Computed values

rock salt sodium fluoride by DFT (PBEsol) → volume per atom 12.5 Å³ per atom [experimental value: volume = 12.49 Å³/atom (341 K, diffraction)]